Lattice constant a, by material and method

Sr2GaNbO6 (I4/m): calculated: HSE06 hybrid DFT 5.553 Å; GGA-PBEsol 5.544 Å; r2SCAN meta-GGA 5.561 Å | experiment: 5.575 Å (X-ray powder diffraction)
Co3S4 (Fd-3m): calculated: PBE0 9.553 Å; optB86b-vdW 9.246 Å; rVV10 9.425 Å; r2SCAN-L 9.465 Å; HSE06 hybrid DFT 9.554 Å | experiment: 9.401 Å (linnaeite, spinel type, 298 K, X-ray diffraction); 9.404 Å (linnaeite)
Ti2Ni2In (P42/mnm): calculated: GGA-PBEsol 6.843 Å; GGA-PBE 6.932 Å | experiment: 6.943 Å (powder, X-ray diffraction)
scheelite-type NaReO4: calculated: r2SCAN meta-GGA 5.335 Å; GGA-PBE 5.504 Å; GGA-PBEsol 5.382 Å | experiment: 5.362 Å (scheelite); 5.372 Å (295 K, neutron powder diffraction)
Rb2NaVF6 (Fm-3m): calculated: GGA-PBEsol 8.436 Å | experiment: 8.468 Å
LiMnAs (P4/nmm): calculated: GGA-PBEsol 4.07 Å | experiment: 4.255 Å (tetragonal, 293 K, powder XRD); 4.263 Å (diffraction); 4.262 Å (10 K, neutron powder diffraction)
SrRh6As4 (P-6m2): calculated: r2SCAN meta-GGA 7.242 Å | experiment: 7.214 Å (diffraction)
rock-salt YBi (Fm-3m): calculated: GGA-PBE 6.331 Å; r2SCAN meta-GGA 6.322 Å; GGA-PBEsol 6.237 Å | experiment: 6.261 Å; 6.256 Å (NaCl type)
Sc2Ni2Sn (P4/mbm): calculated: GGA-PBEsol 7.008 Å; DFT-LDA 6.992 Å; GGA-PBE 7.115 Å | experiment: 7.093 Å (diffraction)
Pt2Li (Fd-3m): calculated: r2SCAN meta-GGA 7.38 Å; GGA-PBEsol 7.344 Å; GGA-PBE 7.432 Å | experiment: 7.6 Å (diffraction)
Na2H6SnO6 (R-3): calculated: PBE+D3(BJ) 5.963 Å | experiment: 5.96 Å (Na2Sn(OH)6 type); 5.956 Å (hexagonal, single crystal); 5.963 Å; 5.951 Å (single crystal, single-crystal X-ray diffraction)
defect chalcopyrite HgGa2Se4: calculated: DFT-LDA 5.639 Å; PBE0 5.807 Å; GGA-PBEsol 5.728 Å; HSE06 hybrid DFT 5.81 Å; r2SCAN meta-GGA 5.811 Å | experiment: 5.7 Å; 5.715 Å (defect chalcopyrite, 298 K); 5.71 Å; 5.72 Å (ordered tetragonal)